AlBP2 (P-4m2) / MACE-MPA-0 (machine-learned potential) / mean atomic volume: 15.8 A^3/atom
cubic CaSnO3 / GGA-PBE / mean atomic volume: 13.4 A^3/atom; vs experiment: volume 12.28 Å³/atom (diffraction)